Calculated properties

[DFT (PBEsol)] ordered InP0.8Sb0.2 (space group I-4), on the lattice of In5As4Sb (remark: without LO-TO splitting): highest optical phonon frequency at Γ = 291 cm^-1
[DFT (PBEsol)] Al2Ga2Sr2TeS7 (space group Cm), -1.2% uniaxial strain along [100]: volume = 23.8 Å3/atom
[rVV10] Sn2SSeTe2 (space group P3m1), -1% biaxial strain in the (0001) plane (remark: doubtful: it relaxed to a cell whose proportions differ from the given one's by over 8%): lowest Γ-point phonon frequency excluding acoustic modes (imaginary reported as negative) = 23.17 cm^-1
[DFT-LDA] ScSr2O4 (space group I4/mmm): formation enthalpy = -3.16 eV/atom
[r2SCAN meta-GGA] PbSnMg2S2Se2 (space group Cm), -1% uniaxial strain along [001]: lattice constant a = 13.94 Å, b = 3.970 Å, unit cell dimension c = 6.723 Å, ρ = 5.368 g/cc, ⟨d_NN⟩ = 2.670 Å, shortest Pb nearest-neighbour distance = 2.925 Å
[DFT (PBEsol)] Sc2SrBaTe6 (space group Cm): lowest Γ-point phonon frequency excluding acoustic modes (imaginary reported as negative) = 37.14 cm^-1
[DFT (PBEsol)] ordered IrIn0.5Ga0.5 (space group P4/mmm): formation enthalpy = -0.24 eV/atom
[r2SCAN meta-GGA] Ti4ScHf3Sb4 (space group I4mm): theoretical band gap E_g = 0.00 eV
[HSE06 hybrid DFT] RbC2N2Br (space group C2/m), on the lattice of KC2N2Br (remark: doubtful: the cell isn't fully relaxed): theoretical band gap E_g = 6.94 eV
[HSE06 hybrid DFT] Cd2BeTe3 (space group Cc): theoretical band gap E_g = 2.22 eV
[DFT (PBEsol)] CaBaC4N4S4 (space group C2): bulk modulus = 24 GPa
[B3LYP] Al2GaN3 (space group I-4m2), +1.6% uniaxial strain along [100]: theoretical lowest direct band-gap energy E_dir = 4.992 eV [experiment: Al2GaN3 (alloy, P63mc): band gap 4.87 eV (film, optical transmittance and reflectance)]